Computed values

1. Heusler Ru2MnGe: PBE0 spin magnetic moment of Mn 3.78 μ_B [experiment: ordered moment 3.8 μB (for Mn, neutron diffraction)]
2. beta-FeSO4: r2SCAN+U formation energy from the elements -1.64 eV/atom [experiment: FeSO4 (phase not stated): formation enthalpy -928.4 kJ/mol (298 K)]
3. sylvanite AgAuTe4: DFT (PBE) calculated E_g 0.00 eV [experiment: band gap 0 eV (metallic, no gap)]
4. rocksalt LiBr, at the r2SCAN geometry: hybrid DFT (HSE06) calculated minimum vertical gap between the valence and conduction bands 6.21 eV [experiment: band gap 7.6 eV]
5. β-NaFeO2-type LiGaS2: optB86b-vdW V/N 20.1 Å³ per atom [experiment: volume 19.90 Å³/atom (diffraction)]
6. CrCl3 (space group C2/m): PBE0 calculated minimum vertical gap between the valence and conduction bands 4.85 eV [experiment: optical gap 3.1 eV (monoclinic layered, optical transmission)]
7. WB4 (space group No. 194): hybrid DFT (HSE06) shear modulus (isotropic average) 237 GPa, isotropic Young's modulus 569 GPa, isotropic Poisson's ratio 0.200, c11 600 GPa, c12 129 GPa, c13 102 GPa
8. brownmillerite Sr2Co2O5 (space group No. 46): BLYP lattice parameter a 16.470 Å, cell parameter along the b axis 5.549 Å, cell parameter along the c axis 5.453 Å [experiment: a = 15.778, b = 5.574, c = 5.47 Å (diffraction, on the paper's own axes)]
9. KFeO2 (space group No. 61): r2SCAN+rVV10 (remark: in its own antiferromagnetic order) magnetization M 0.00 μB per atom
10. coulsonite (FeV2O4): DFT (r2SCAN) (remark: in its own antiferromagnetic order) magnetization M 0.00 μB per atom [experiment: saturation moment per atom 0.151 μB (spinel)]
11. sillenite Bi12TiO20: DFT (PBE) formation energy from the elements -1.36 eV/atom
12. CdCl2-type NiI2 (space group No. 166): r2SCAN+rVV10 formation energy from the elements -0.34 eV/atom [experiment: formation enthalpy -86 kJ/mol (hexagonal)]
13. Lu5In3 (space group No. 193): DFT (PBEsol) V/N 26.0 Å³ per atom
14. Na2CdSnS4 (space group No. 5): BEEF-vdW formation energy from the elements -0.84 eV/atom
15. IrSe2 (space group No. 62): SCAN formation energy from the elements -0.41 eV/atom
16. IrAs3 (space group Im-3): optB88-vdW c33 249 GPa, c44 78.5 GPa, c66 78.5 GPa
17. CaWO4 (space group I41/a): DFT (r2SCAN) shear modulus (isotropic average) 38.4 GPa, isotropic Young's modulus 100 GPa, isotropic Poisson's ratio 0.303, c11 153 GPa, c12 66.9 GPa, c13 48.3 GPa [experiment: shear modulus 37.4 GPa (scheelite, single crystal, 298 K, isotropic average), Young's modulus 96 GPa, Poisson's ratio 0.299 (tetragonal, 293 K, Hill average of measured adiabatic single-crystal elastic constants), C11 146 GPa (tetragonal, single crystal, 298 K), C12 55.4 GPa (single crystal, 293 K), C13 56.17 GPa (300 K, ultrasound velocities)]
18. NbFeSb (space group No. 216): r2SCAN+rVV10 lattice parameter a 5.908 Å [experiment: a = 5.95 Å (half-Heusler)]
19. rock-salt RbBr (space group Fm-3m): DFT (r2SCAN) shear modulus (isotropic average) 7.07 GPa, isotropic Young's modulus 18.2 GPa, isotropic Poisson's ratio 0.284, c11 34.4 GPa, c12 3.8 GPa, c13 3.8 GPa [experiment: shear modulus 6.5 GPa (polycrystal, 298 K), Young's modulus 16.71 GPa (NaCl structure, polycrystal, 298 K, Voigt-Reuss-Hill average of single-crystal constants, from single-crystal elastic constants), Poisson's ratio 0.297 (rock salt, single crystal, 300 K, Hill average of measured single-crystal constants, ultrasonic pulse), C11 31.7 GPa (rock-salt, single crystal, 300 K), C12 4.672 GPa (NaCl type, single crystal, 298 K, adiabatic)]
20. Cs2ZnGe3Te8 (space group No. 19): BEEF-vdW formation energy from the elements -0.43 eV/atom
21. Nb2SnC MAX phase: LAK V/N 16.4 Å³ per atom
22. Heusler Pd2ZrSn: r2SCAN0 V/N 17.6 Å³ per atom
23. antiferroelectric orthorhombic PbHfO3: optB86b-vdW formation energy from the elements -2.71 eV/atom
24. CrF3 (space group No. 167): revPBE (remark: in its own antiferromagnetic order) magnetization M 0.00 μB per atom
25. orthorhombic YFeO3 (space group Pnma): DFT (r2SCAN) energy of cohesion 6.27 eV/atom
26. europium iron garnet (Eu3Fe5O12): hybrid DFT (HSE06) magnetization M 0.65 μB per atom [experiment: saturation moment per atom 0.139 μB (garnet, 0 K)]
27. CdMoTeO6 (space group No. 113): RPBE (remark: it relaxed far from the starting structure) calculated E_g 3.41 eV [experiment: band gap 3.59 eV (tetragonal)]
28. PbCrO4 (space group No. 14): vdW-DF3-opt2 V/N 14.7 Å³ per atom [experiment: volume 14.62 Å³/atom (diffraction)]
29. NaCeP2Se6 (space group No. 14): DFT (r2SCAN) formation energy from the elements -0.92 eV/atom
30. PbF2 (space group No. 225): hybrid DFT (HSE06) calculated minimum vertical gap between the valence and conduction bands 5.87 eV [experiment: band gap 5.0 eV (CaF2 type, approximate)]
31. CaSnO3 (space group Pnma): r2SCAN+D4 shear modulus (isotropic average) 90.0 GPa, isotropic Young's modulus 229 GPa, isotropic Poisson's ratio 0.274, c11 308 GPa, c12 104 GPa, c13 124 GPa [experiment: shear modulus 88 GPa (powder, ultrasonic interferometry)]
32. Na6Si3OS8 (space group P21/c): revTPSS formation energy from the elements -1.26 eV/atom